1. ordered Ga0.25Al0.75N [Cm, monoclinic], ε_biax = -1% in the (001) plane: HSE06@PBE computed band gap 4.96 eV; vs experiment: Ga0.25Al0.75N (alloy, wurtzite, P63mc): band gap = 5.25 eV (film, 300 K, deep-UV photoluminescence)
2. CaCdCl4, atomically thin sheet, in-plane uniaxial ε = +3%, ⊥ shortest lattice translation, other dimensions kept constant: RPBE computed band gap 3.88 eV
3. MoO8V3 [C2/m, monoclinic]: HSE06 computed band gap 0.00 eV
4. lanthanum aluminum oxide [Imma, orthorhombic], ε_biax = +3.6% in the (001) plane: GW (G₀W₀@PBEsol) computed band gap 5.17 eV; vs experiment: unstrained LaAlO3 (R-3c): band gap = 5.6 eV (single crystal, optical measurement)
5. HfO6Pb2Ti [P4mm, tetragonal], ε_biax = +0.75% in the (100) plane: r2SCAN computed band gap 2.80 eV
6. NaS3Sb [R3c, rhombohedral]: HSE06@PBE computed band gap 0.94 eV
7. HfO6Sr2Zr [C2/m, monoclinic]: r2SCAN computed band gap 4.32 eV
8. CdZnSSe [P3m1], at 1 GPa: PBE+D3(BJ) computed band gap 0.71 eV; vs experiment: Cd0.5Zn0.5S0.5Se0.5 (wurtzite, P63mc): band gap = 2.43 eV (film, 300 K, optical transmission)